Computed values

Q: What does PBE0@PBE give for NaLaZr2O6 [I-42m, tetragonal]?
A: The calculated direct band gap is 6.439 eV.

Task: estimate the HSE06 result for carbon (C) [Fd-3m, cubic].
Answer: calculated direct band gap 7.017 eV
Experiment gives it a smallest direct gap of 7.3 eV (diamond).

Q: What does PBE give for cobalt blue (CoAl2O4)?
A: The calculated direct band gap is 1.381 eV.
When CoAl2O4 (Fd-3m) is measured, the band gap is 3.9 eV (powder, nanostructure, diffuse reflectance).

Task: estimate the HSE06@PBE result for trigonal tellurium [P3221, trigonal].
Answer: calculated direct band gap 0.541 eV
Measurements on it find a band gap of 0.33 eV (hexagonal).

Task: estimate the PBE0 result for ScAlN2 [P3m1, trigonal].
Answer: calculated direct band gap 5.338 eV

Task: estimate the PBE0@PBE result for Ga4PAs3 [Pmm2, orthorhombic].
Answer: calculated direct band gap 2.264 eV
In experiments on Ga4PAs3 (alloy, F-43m), the band gap is 1.72 eV (film, photoluminescence).

Task: estimate the revTPSS result for lutetium niobate (LuNbO4) [P-4m2, tetragonal].
Answer: calculated direct band gap 2.067 eV

Task: estimate the GW (G0W0 from PBE) result for InGaO3 [R-3, rhombohedral] (at 16 GPa).
Answer: calculated direct band gap 4.051 eV
In experiments on InGaO3 (β-Ga2O3 type, C2/m) at ambient pressure, the band gap is 3.3 eV (approximate).

Task: estimate the GW (G0W0 from PBE) result for KAgTa2O6 [R32, rhombohedral].
Answer: calculated direct band gap 3.460 eV

Task: estimate the HSE06 result for ScBi2AlO6 [R3].
Answer: calculated direct band gap 4.538 eV

Q: What does LDA give for a freestanding sheet of W2S3Se (uniaxial strain of +4% parallel to the shortest primitive vector)?
A: The calculated direct band gap is 1.570 eV.

Q: What does LDA give for Ca3Zn2O5 [R-3m, rhombohedral]?
A: The calculated direct band gap is 3.102 eV.

Task: estimate the r2SCAN+D3(BJ) result for CdHgBr4 [P-4m2, tetragonal] (under biaxial strain of -0.75% in the (001) plane).
Answer: calculated direct band gap 2.174 eV

Q: What does PBEsol give for silica (SiO2) [P6522, hexagonal] (uniaxially strained by -0.75% along [0001])?
A: The calculated direct band gap is 5.866 eV.
Experiment gives unstrained SiO2 (P42/mnm) an optical gap of 8.75 eV (single crystal, 290 K, optical absorption threshold).

Task: estimate the HSE06@PBE result for antimony tribromide (SbBr3) [C2/m, monoclinic] (uniaxially strained by -2.4% along [100]).
Answer: calculated direct band gap 2.844 eV

Task: estimate the PBE result for strontiofluorite (strontium fluoride) (at 4 GPa).
Answer: calculated direct band gap 7.179 eV

Task: estimate the PBE0@PBE result for Ga5AlN6 [R3, rhombohedral].
Answer: calculated direct band gap 3.997 eV

Task: estimate the GW (G0W0 from PBE) result for cubic barium zirconate (+2.25% [001]/[110] shear strain).
Answer: calculated direct band gap 4.722 eV
Experimentally, unstrained BaZrO3 (cubic perovskite, Pm-3m) has a smallest direct gap of 4.86 eV (UV-visible transmittance).

Q: What does PBEsol give for LaAgTa2O7 [I-4m2, tetragonal]?
A: The calculated direct band gap is 1.085 eV.

Task: estimate the HSEsol result for a freestanding sheet of zirconium diselenide (ZrSe2).
Answer: calculated direct band gap 1.865 eV

Q: What does HSE06@PBE give for RbLaAsCl [R3m, rhombohedral]?
A: The calculated direct band gap is 2.614 eV.

Q: What does HSE06@PBE give for a freestanding sheet of Sn2SSe3?
A: The calculated direct band gap is 1.564 eV.

Task: estimate the HSE06@PBE result for Sr2PdO3 [Immm, orthorhombic] (under biaxial strain of +0.75% in the (100) plane).
Answer: calculated direct band gap 2.140 eV

Q: What does PBEsol give for Mg5CdO6 [Cmmm, orthorhombic] (lattice fixed to that of Mg5ZnO6)?
A: The calculated direct band gap is 3.971 eV.

Q: What does PBEsol give for Cd4S2SeTe [Cm, monoclinic] (under biaxial strain of -2% in the (001) plane)?
A: The calculated direct band gap is 0.321 eV.

Task: estimate the B3LYP result for Ba2ZrPbO6 [Fm-3m] (at 5 GPa).
Answer: calculated direct band gap 4.321 eV

Task: estimate the GW (G0W0 from PBE) result for Cu2GaAlO4 [P-3m1, trigonal].
Answer: calculated direct band gap 3.288 eV

Q: What does LAK give for a freestanding sheet of HfZrTiSe6 (biaxial in-plane strain ε = +0.75%)?
A: The calculated direct band gap is 1.104 eV.

Q: What does GW (G0W0 from PBE) give for rutile SnO2 [P42/mnm] (+3% uniaxial strain along [001])?
A: The calculated direct band gap is 2.141 eV.
Measurements on unstrained SnO2 (P42/mnm) find a band gap of 3.6 eV (bulk).

Q: What does PBE+D3(BJ) give for LiZnBiS4 [I-4, tetragonal] (at 0.5 GPa)?
A: The calculated direct band gap is 0.684 eV.

Task: estimate the PBE0@PBE result for 2H-silicon carbide (uniaxial ε_[11-20] = -1.5%, ε_⊥ = 0).
Answer: calculated direct band gap 5.794 eV
As measured, unstrained SiC (cubic, F-43m) has a smallest direct gap of 6.0 eV (300 K).

Task: estimate the r2SCAN result for Hf2Si2SO7 [Cm, monoclinic].
Answer: calculated direct band gap 4.238 eV